{"formula": "Pb2ZrTaO6", "sg": "P4/mmm", "case": "-0.75% biaxial strain in the (001) plane", "xc": "SevenNet-l3i5 (machine-learned potential)", "V/N [Å³/atom]": 14.2}
{"formula": "IrAuGe2", "sg": "Pmn21", "xc": "DFT-PBE", "D(E) averaged from about 0.2 eV below to about 0.2 eV above E_F [states/eV per atom]": 0.334}
{"formula": "BiAs", "sg": "R3m", "case": "fixed BiSb cell", "xc": "rVV10", "remark": "without LO-TO splitting", "highest optical phonon frequency at Γ [1/cm]": 140}
{"formula": "erniggliite (Tl2As2SnS6)", "case": "-1.2% equibiaxial strain in (0001)", "experiment": "unstrained Tl2As2SnS6 (P-3): volume 25.17 Å³/atom (diffraction)", "xc": "DFT (r2SCAN)", "V/N [Å³/atom]": 25.6}
{"formula": "Cu2PbO2", "sg": "C2/c", "case": "-2.25% biaxial strain in the (001) plane", "xc": "DFT-PBE", "m_e* [m0]": 0.41}
{"formula": "graphite (C)", "sg": "P63/mmc", "case": "+3% biaxial strain in the (0001) plane", "xc": "GFN1-xTB (tight binding)", "strain energy per atom [meV per atom]": 66.01, "mean biaxial stress (tension positive) [GPa]": 38.65}
{"formula": "Tl2CO3", "sg": "C2/m", "case": "+3% equibiaxial strain in (010)", "xc": "DFT (r2SCAN)", "remark": "doubtful", "m_e* [m0]": 0.85}
{"formula": "PbSnCl4", "sg": "R-3m", "xc": "DFT (LDA)", "m_e* [m0]": 0.52}
{"formula": "CuCrSbO4", "sg": "Imma", "xc": "DFT (r2SCAN)", "largest on-site spin moment [μ_B]": 2.830}
{"formula": "NbN", "sg": "I41md", "case": "-2.25% biaxial strain in the (001) plane", "xc": "DFT-PBE", "lowest zone-center optical phonon frequency (negative if imaginary) [1/cm]": 221.1}
{"formula": "VAsH", "sg": "Cmmm", "xc": "DFT (r2SCAN)", "remark": "not the ground state; doubtful: differences from other cells or methods may come from unequal k-meshes, smearings or other settings", "largest on-site spin moment [μ_B]": 1.303}
{"formula": "InAlN2", "sg": "Cm", "case": "+3.6% uniaxial deformation along [010]", "xc": "PBE+D3", "m_e* [m0]": 0.17}
{"formula": "BaPbZr2O6", "sg": "P4/mmm", "case": "-1% biaxial strain in the (001) plane", "xc": "DFT (LDA)", "remark": "doubtful", "hole effective mass m_h* harmonically averaged over directions [m0]": 1.465}
{"formula": "InBAsP", "sg": "Pmn21", "xc": "PET-OMat-S (machine-learned potential)", "remark": "without LO-TO splitting", "highest optical phonon frequency at Γ [1/cm]": 655}
{"formula": "Pd2SeS3", "sg": "Pc", "case": "-0.8% biaxial strain in the (001) plane", "xc": "DFT-PBE", "D(E) averaged from about 0.4 eV below to about 0.4 eV above E_F [states/eV per atom]": 0.199}
{"formula": "Ni2GeSi", "sg": "P21/m", "case": "+2% equibiaxial strain in (001)", "xc": "optB88-vdW", "D(E) averaged from about 0.2 eV below to about 0.2 eV above E_F [states/eV per atom]": 0.264}
{"formula": "LuYAl2O6", "sg": "R32", "xc": "DFT-PBE", "lowest zone-center optical phonon frequency (negative if imaginary) [1/cm]": -63.96, "average high-frequency dielectric constant": 4.226, "direction-averaged n(0)": 2.056, "birefringence (n_e − n_o)": -0.043}
{"formula": "K2SeBr6", "sg": "Fm-3m", "case": "at 2 GPa", "xc": "DFT (r2SCAN)", "calculated bandgap [eV]": 1.70}
{"formula": "ThRu3Si2", "sg": "P6/mmm", "case": "+1% equibiaxial strain in (11-20)", "xc": "PET-OMat-S (machine-learned potential)", "V/N [Å³/atom]": 16.8}
{"formula": "AuO2", "sg": "P42/mnm", "xc": "PBE+D3(BJ)", "D(E) averaged from about 0.2 eV below to about 0.2 eV above E_F [states/eV per atom]": 0.313, "structural energy difference relative to the Cmcm form [meV per atom]": -105.7}
{"formula": "Pb3SnTi2O9", "sg": "P-3m1", "xc": "DFT-PBE", "remark": "doubtful", "D_calc [g/cm³]": 8.281, "unit cell dimension c [Å]": 7.028, "⟨d_NN⟩ (Sn site, 6-fold coordination) [Å]": 2.073}
{"formula": "KCr3As5O19", "sg": "Cm", "xc": "DFT (r2SCAN)", "largest on-site spin moment [μ_B]": 2.240}
{"formula": "TiTaO4", "sg": "Pmn21", "xc": "DFT-PBE", "longest center-to-vertex distance in the O coordination polyhedron [Å]": 2.104}
{"formula": "Li3As", "sg": "Pm-3m", "experiment": "Li3As (P63/mmc): volume 16.27 Å³/atom (diffraction)", "xc": "SCAN", "V/N [Å³/atom]": 15.3}
{"formula": "RuVO3", "sg": "R3c", "xc": "DFT-PBE", "remark": "not the ground state", "D_calc [g/cm³]": 6.589, "average nearest-neighbor distance ⟨d_NN⟩ [Å]": 1.959, "lattice parameter a [Å]": 4.838, "unit cell dimension c [Å]": 14.92, "⟨d_NN⟩ (Ru site, 6-fold coordination) [Å]": 2.060}
{"formula": "TiMo3S8", "sg": "P-6m2", "case": "-1% equibiaxial strain in (0001)", "xc": "r2SCAN+D3(BJ)", "strain energy per atom [meV per atom]": 3.339, "mean biaxial stress (tension positive) [GPa]": -2.817}
{"formula": "Ti2CoNi3Si6", "sg": "Amm2", "xc": "MACE-MPA-0 (machine-learned potential)", "remark": "doubtful: it relaxed to a cell whose proportions differ from the given one's by over 8%; without LO-TO splitting", "highest optical phonon frequency at Γ [1/cm]": 367}
{"formula": "In2Ga2NAs3", "sg": "R3m", "xc": "DFT-PBE", "D(E) averaged from about 0.2 eV below to about 0.2 eV above E_F [states/eV per atom]": 0.082}
{"formula": "La2FeCoSi2", "sg": "P-4m2", "xc": "PET-OMat-S (machine-learned potential)", "bulk modulus B [GPa]": 71}
{"formula": "GaAs", "experiment": "band gap 1.43 eV (sphalerite, at Γ)", "xc": "PBE0", "calculated smallest direct gap [eV]": 1.943}
{"formula": "FeCoPdNi", "sg": "Pmmm", "case": "-1.5% uniaxial deformation along [010]", "xc": "DFT (r2SCAN)", "D(E) averaged from about 0.2 eV below to about 0.2 eV above E_F [states/eV per atom]": 0.445, "mean Fermi velocity ⟨v_F⟩ [10⁵ m/s]": 4.755, "spin polarisation near the Fermi level [%]": -37.79, "largest on-site spin moment [μ_B]": 3.113}
{"formula": "SnSeTe", "sg": "P-3m1", "xc": "DFT-PBE", "remark": "doubtful: it includes the strain energy of another functional's geometry", "heat of formation [eV/atom]": -0.10}